Computed values

Experimentally, W (Im-3m) has a volume of 15.85 Å³/atom (298 K, diffraction).
Q: What does DFT-LDA give for body-centered cubic W?
A: The volume per atom is 15.4 Å³ per atom.

Q: What does revPBE give for AlCuCo (space group No. 107)?
A: The volume per atom is 12.3 Å³ per atom.

Task: estimate the MACE-MPA-0 (machine-learned potential) result for AlGaSc4As6 (space group No. 156).
Answer: volume per atom 27.3 Å³ per atom

Task: estimate the GFN1-xTB (tight binding) result for ZrW2S6 (space group No. 156) (-1.5% biaxial strain in the (0001) plane).
Answer: volume per atom 17.8 Å³ per atom